| crystal | space group | system | functional | remark | result | experiment |
|---|---|---|---|---|---|---|
| AlGa3N4 | No. 8 | - | r²SCAN+rVV10 | - | harmonic mean of the directional hole effective masses 0.516 m0 | - |
| niobium diarsenide (NbAs2) | No. 205 | - | BLYP | - | volume 23.0 Å³ per atom | NbAs2 (C2/m): volume 18.01 Å³/atom (295 K, diffraction) |
| Sn2SbI | P3m1 | - | PBE | - | volume 41.1 Å³ per atom | - |
| Al3AsSb2 | No. 156 | -3% equibiaxial strain in (11-20) | LDA | without LO-TO splitting | top zone-centre optical mode 380 cm-1 | - |
| trigonal cesium antimony bromide | - | ε_[1-100] = +2%, uniaxial | r2SCAN | without LO-TO splitting | top zone-centre optical mode 206 cm-1 | unstrained Cs3Sb2Br9 (trigonal layered halide perovskite, P-3m1): highest zone-centre phonon 210.9 cm⁻¹ (powder, Raman scattering) |
| S2SeZn3 | No. 8 | uniaxial [100] strain of -2.4%, laterally clamped | HSE06@PBE | - | calculated band-gap energy 2.97 eV | - |
| yttrium scandate (YScO3) | No. 10 | +1% biaxial strain in (001), no Poisson relaxation | PBE | - | CBM effective mass 1.38 m0 | - |
| AlAs6In5 | No. 8 | - | PBE | - | volume 28.5 Å³ per atom | - |
| BIn3N4 | No. 6 | - | r2SCAN | - | calculated band-gap energy 0.46 eV | - |
| NaZn2Ge2 | I4/mmm | +1% uniaxial strain along [001] | LDA | - | volume 18.0 Å³ per atom | - |
| As3Bi3Se2Te4 | No. 156 | - | PBE+D3(BJ) | - | formation energy -0.09 eV per atom | - |
| HfSi4Ti | No. 22 | - | PBE | - | formation energy -0.50 eV per atom | - |
| lanthanum nickel borocarbide (LaNi2B2C) | No. 139 | - | PBE | - | calculated band-gap energy 0.00 eV | - |
| TaRuCo2 | P4/mmm | - | r2SCAN | - | average DOS within approximately ±0.2 eV of the Fermi level 0.893 states/eV per atom; Fermi-surface average of v_F 3.490 10⁵ m/s | - |
| Co3Ru | No. 187 | - | PBE | - | magnetization M 1.13 μB per atom | - |
| RuSiTa | No. 46 | +2% equibiaxial strain in (001) | PBEsol | - | volume 14.7 Å³ per atom | - |
| Cd2SSe | No. 156 | -1.5% equibiaxial strain in (0001) | PBE | without LO-TO splitting | top zone-centre optical mode 252 cm-1 | - |
| AlGa4In2S12Sc | No. 1 | - | MACE-MPA-0 (machine-learned potential) | doubtful: it relaxed to a cell whose proportions differ from the given one's by over 8% | volume 21.9 Å³ per atom | - |
| K3Nb2O9Ta | No. 65 | ε_[010] = -1%, uniaxial | PET-OMat-S+D3(BJ) (machine-learned potential) | - | strain-induced change in total energy 1.053 meV/atom; uniaxial normal stress (compression negative) -2.600 GPa | - |
| C2TaTi | No. 123 | same cell size and shape as ZrTaC2 | PET-MAD-S 1.6 (machine-learned potential) | - | min. optical phonon freq. at Γ (imag. as negative) 149.7 cm-1 | - |
| Mo3Te8W | No. 25 | - | PBE | - | calculated direct band gap 0.803 eV | - |
| MnFeCo6 | P4/mmm | on the lattice of MnFePt6 | PBEsol | - | magnetization M 2.21 μB per atom | - |
| Co4FePt3 | No. 139 | +2% equibiaxial strain in (001) | PBE | - | electronic DOS g(E_F) 1.204 states/eV per atom; maximum local spin moment 2.996 μ_B; average of the two in-plane principal stresses (tension taken as positive) 4.641 GPa | - |
| L12 Ga3Sc | No. 221 | - | LDA | - | average DOS within approximately ±0.2 eV of the Fermi level 0.402 states/eV per atom | - |
| cubic AsCa3I3 | No. 221 | - | PET-MAD-S 1.6 (machine-learned potential) | - | polycrystalline P-wave velocity 3.848 km/s; transverse elastic wave velocity in the polycrystal 2.268 km/s; Debye temperature from elastic constants 230.0 K | - |
| Au3SbS3 | R3c | - | PBEsol | - | formation energy -0.12 eV per atom | - |
| TiMo3Se4Te4 | P3m1 | +2% biaxial strain in the (0001) plane, other dimensions held | PBE+D3(BJ) | - | average DOS within approximately ±0.4 eV of the Fermi level 0.318 states/eV per atom; strain-induced change in total energy 8.402 meV/atom; average of the two in-plane principal stresses (tension taken as positive) 3.084 GPa | - |
| Ba2O6TiZr | No. 123 | - | AM05 | - | calculated band-gap energy 2.26 eV | Ba2O6TiZr (alloy, Pm-3m): band gap 3.3 eV (diffuse reflectance) |
| Ir9Mo | No. 187 | - | PET-OMat-S (machine-learned potential) | - | C44 85.76 GPa; Poisson's ratio ν_H in the Hill approximation 0.320 | - |
| GdLuO3 | No. 62 | - | PBE+U | - | maximum local spin moment 6.840 μ_B | - |
| Nb4CrCN4 | R3m | - | PET-OMat-S (machine-learned potential) | without LO-TO splitting | top zone-centre optical mode 665 cm-1 | - |
| Li2NbO6Ta | No. 148 | +1.2% equibiaxial strain in (0001) | PBEsol | - | lattice strain perpendicular to the (0001) planes -0.861 % | - |